Relaxed structures from a DFT study of AlP (F-43m) with Be on 3.12% of the Al sites (7.6×10²⁰ cm⁻³); periodic array of neutral dopants, at the undoped r2SCAN lattice

They can include metastable forms, forms that only their symmetry keeps from distorting, and reference structures, such as a clean host or a free molecule. Many lattices were held, and may come from another functional.

A doped cell (31 Al, 1 Be and 32 P atoms), relaxed in r2SCAN on the undoped crystal's lattice:
64
Lattice="10.9567 0 0 0 10.9567 0 0 0 10.9567" pbc="T T T"
Al 2.701 2.701 0.022
Al 5.477 5.476 0.003
Al 10.956 5.476 0.002
Al 8.252 8.252 0.022
Be 0 10.954 0.001
Al 5.477 10.955 0.003
P 1.292 1.291 1.295
P 9.663 9.662 1.295
P 6.853 1.367 1.37
P 4.098 4.097 1.368
P 9.587 4.101 1.371
P 1.367 6.852 1.37
P 6.855 6.855 1.367
P 4.101 9.587 1.37
Al 2.702 0.017 2.705
Al 0.018 2.701 2.705
Al 5.476 2.732 2.737
Al 2.733 5.475 2.738
Al 8.221 5.478 2.737
Al 5.478 8.22 2.737
Al 10.936 8.252 2.705
Al 8.253 10.936 2.705
P 4.098 1.362 4.103
P 9.587 1.366 4.105
P 1.362 4.097 4.102
P 6.847 4.106 4.11
P 4.106 6.847 4.111
P 9.591 6.855 4.103
P 1.367 9.586 4.105
P 6.856 9.591 4.102
Al 2.733 2.732 5.48
Al 8.22 2.732 5.482
Al 5.477 5.476 5.482
Al 10.955 5.476 5.482
Al 2.733 8.22 5.483
Al 8.22 8.22 5.48
Al 5.476 10.955 5.482
Al 10.956 10.955 5.48
P 1.366 1.366 6.857
P 6.855 1.362 6.86
P 4.106 4.105 6.852
P 9.591 4.097 6.86
P 6.847 6.847 6.852
P 1.362 6.855 6.86
P 4.098 9.59 6.86
P 9.587 9.587 6.856
Al 5.478 2.732 8.225
Al 2.733 5.478 8.225
Al 8.22 5.475 8.225
Al 5.476 8.219 8.225
Al 8.252 0.017 8.256
Al 10.936 2.701 8.256
Al 0.018 8.252 8.257
Al 2.701 10.936 8.257
P 4.101 1.366 9.592
P 1.367 4.1 9.591
P 6.855 4.097 9.596
P 4.098 6.855 9.596
P 9.587 6.852 9.592
P 6.853 9.587 9.591
P 9.662 1.291 9.666
P 1.291 9.663 9.667
Al 8.253 2.701 10.94
Al 2.701 8.252 10.94
